CsScGeBr6 (space group #149) (P = 2 GPa) was studied in GGA-PBEsol, where its orientationally averaged electronic relative permittivity ε_r,∞ equals 4.316 and its directionally averaged long-wavelength refractive index equals 2.078. Within HSE06 hybrid DFT, the Ta-Rh-Ni compound TaRhNi2 (space group #123) (remark: doubtful: it includes the strain energy of another functional's geometry) is found to have a ΔE_f of -0.48 eV per atom. chalcopyrite CuBS2 (uniaxial strain ∥ [110]: +1%) was studied in GGA-PBEsol, where its frequency of the lowest Γ-point optical mode (negative values denote imaginary frequencies) equals 100.6 cm⁻¹, its orientationally averaged electronic relative permittivity ε_r,∞ equals 8.646 and its directionally averaged long-wavelength refractive index equals 2.941. K2LiAs (space group R3m) was studied in HSE06 hybrid DFT, where its volume per atom equals 31.0 A^3/atom. Within GGA-PBEsol, Mg2CdZnSeS3 (space group Pm) is found to have a B_0 of 59 GPa. W2C (space group R-3m) was studied in r2SCAN meta-GGA, where its electronic DOS in a window of about ±0.2 eV centered on the Fermi energy equals 0.424 states/eV per atom, its Fermi-surface average of v_F equals 6.378 10⁵ m/s, its isotropically averaged Drude plasma energy equals 6.420 eV, its in-plane Drude plasma frequency equals 6.785 eV, its intraband plasma frequency ω_p (E ∥ c) equals 5.619 eV and its direction-averaged ρλ equals 8.531 10⁻¹⁶ Ω m². Within SevenNet-l3i5+D3(BJ) (machine-learned potential), 2H-WSe2 (space group #194) is found to have a frequency of the lowest Γ-point optical mode (negative values denote imaginary frequencies) of 16.50 cm⁻¹. NiSc2SiO6 (space group R-3) was studied in GGA-PBEsol, where its net magnetic moment μ equals 0.20 μ_B/atom. GaAl3NAs3 (space group P3m1) was studied in B3PW91, where its computed energy gap equals 0.58 eV. Within HSEsol, Ti4Se5Te3 (space group P3m1) (on the lattice of Mo4Se5Te3) is found to have a computed energy gap of 0.00 eV. Within PET-OMat-S (machine-learned potential), the cadmium mercury zinc telluride CdHg2ZnTe4 (space group #160) is found to have a G_H of 15.19 GPa, an aggregate Young's modulus Y (VRH) of 39.80 GPa, a stiffness matrix element C11 of 58.51 GPa, a stiffness matrix element C12 of 24.01 GPa, a stiffness matrix element C13 of 21.42 GPa and a stiffness matrix element C33 of 64.53 GPa. Within GGA-PBEsol, the copper iron iodide CuFeI4 (space group #82) (remark: not the ground state) is found to have a computed energy gap of 0.00 eV. HgZnSe2 (space group Pmc21) (on the lattice of HgCdSe2) was studied in mBJ, where its computed minimum direct band gap equals 0.945 eV. the zinc telluride ZnTe was studied in r²SCAN+D3(BJ)-ATM, where its volume per atom equals 28.2 A^3/atom. As measured, ZnTe (F-43m) has a volume of 28.08 Å³/atom (diffraction). Within SevenNet-l3i5 (machine-learned potential), the hafnium titanium niobium carbide HfTiNbC3 (space group #107) is found to have a ΔE_f of -0.81 eV per atom. CdI2-type VI2 (uniaxial strain ∥ [1-100]: +3%) was studied in DD-RSH-CAM, where its maximum site-projected spin moment equals 2.857 μ_B. Within DD-r²SCANH, wurtzite BeSe (sheared by +3% between the [1-100] and [11-20] axes) is found to have a computed energy gap of 4.49 eV. In the lab, unstrained BeSe (F-43m) shows a band gap of 4.2 eV. the magnesium zinc oxide MgZn2O3 (space group #119) (-2% (001) biaxial strain) was studied in r2SCAN meta-GGA, where its volume per atom equals 11.7 A^3/atom. In3YSb2Te6 (space group Cm) was studied in r2SCAN meta-GGA, where its hole effective mass (harmonic mean over directions) equals 0.707 m_e, its G_H equals 11.65 GPa, its aggregate Young's modulus Y (VRH) equals 29.18 GPa, its highest Γ-point phonon frequency of the simulation cell equals 164.4 cm⁻¹, its mixing energy relative to InYTe2 and InSbTe2 in the R3m structure equals 5.465 meV/atom and its isotropic Poisson ratio (VRH) equals 0.252. Within rVV10, the strontium lead oxide SrPbO2 (space group #99) is found to have a volume per atom of 18.6 A^3/atom. the copper cadmium zinc oxide Cu2CdZnO4 (space group #121) was studied in r2SCAN meta-GGA, where its G_H equals 46.90 GPa, its aggregate Young's modulus Y (VRH) equals 127.3 GPa, its stiffness matrix element C11 equals 317.9 GPa, its stiffness matrix element C12 equals 140.5 GPa, its stiffness matrix element C13 equals 72.29 GPa and its stiffness matrix element C33 equals 193.6 GPa. the Zn-Sn-Bi compound ZnSnBi2 (space group #160) was studied in GGA-PBEsol (remark: without LO-TO splitting), where its top zone-centre optical mode equals 181 cm⁻¹. AuBO2 (space group #69) was studied in HSE06 hybrid DFT, where its volume per atom equals 14.4 A^3/atom. the scandium indium nitride ScInN2 (space group #164) was studied in GGA-PBEsol, where its computed energy gap equals 0.63 eV. 3R-WS2 (sheared by +1.2% between the [11-20] and [1-100] axes) was studied in r²SCAN+D3(BJ) (remark: without LO-TO splitting), where its top zone-centre optical mode equals 439 cm⁻¹. Measurements on WS2 (P63/mmc) find a highest zone-centre phonon of 438 cm⁻¹ (at 300 K, by infrared reflectance, on a pressed pellet). Within PET-MAD-S 1.6 (machine-learned potential), the Ag-Rh compound Ag2Rh5 (space group #139) is found to have a frequency of the lowest Γ-point optical mode (negative values denote imaginary frequencies) of 65.05 cm⁻¹. Al3BP3As (space group #25) (+0.75% (001) biaxial strain) was studied in mBEEF, where its strain-induced change in total energy equals 1.035 meV/atom and its average in-plane stress (tensile positive) equals 1.239 GPa. Within HISS, the Be-Ti compound Be5Ti (space group #191) is found to have a computed energy gap of 0.00 eV. the gold tin antimonide AuSnSb (space group #198) was studied in HSE06 hybrid DFT (remark: doubtful), where its electronic DOS in a window of about ±0.4 eV centered on the Fermi energy equals 0.326 states/eV per atom. BCT-ZnO (uniaxial strain ∥ [001]: +2.4%) was studied in GGA-PBEsol, where its strain-induced change in total energy equals 2.514 meV/atom and its σ_uniaxial (tensile > 0) equals 2.761 GPa. the Ni-In compound Ni3In (space group #194) was studied in PBEsol+DMFT, where its largest long-lived d-shell local moment in the paramagnetic state equals 0.183 μ_B, its largest instantaneous d-shell moment m_inst equals 1.003 μ_B and its quasiparticle mass enhancement equals 1.869. Within GGA-PBEsol, the cesium potassium telluride CsKTe (space group #216) is found to have a volume per atom of 50.8 A^3/atom.